Formula & Space group & Case & expt. & Functional & Remark & Static dielectric constant ε0 \\
\hline
YLuNb2O8 & C2 & - & - & DFT (PBEsol) & - & 21.0 \\
LiBiOSe & P4/nmm & -0.75% equibiaxial strain in (001) & - & r2SCAN+D3(BJ) & - & 66.1 \\
Li2CaMgBr4Cl2 & P1 & [010] axis strained uniaxially by -2% & - & DFT (r2SCAN) & - & 8.5 \\
Ba2LaNbO6 & R-3 & - & Ba2LaNbO6 (C2/m): static permittivity 45 (Hakki-Coleman resonator) & DFT (r2SCAN) & - & 60.1 \\
perovskite LaScO3 & - & +1.6% equibiaxial strain in (001) & unstrained LaScO3 (Pnma): static permittivity 30 (298 K) & DFT (r2SCAN) & - & 31.6 \\
Na2S3 & Fdd2 & - & - & DFT (PBEsol) & - & 7.4 \\
CsKH2S2 & Pm & -1% equibiaxial strain in (100) & - & DFT (r2SCAN) & - & 8.2 \\
MgZn3Se2Te2 & Amm2 & - & - & DFT (r2SCAN) & - & 9.5 \\
Cs2PtCl2Br2 & Pmm2 & -1% biaxial strain in the (001) plane & - & DFT (PBEsol) & - & 5.2 \\
InAl4P4As & R3m & [1-100] axis strained uniaxially by -2% & - & DFT (PBEsol) & - & 11.2 \\
ScGaBi2S6 & Pm & - & - & DFT (PBEsol) & doubtful & 37.0 \\
Mg2AgAlSe4 & I-42m & +1.6% equibiaxial strain in (001) & - & DFT (r2SCAN) & - & 7.5 \\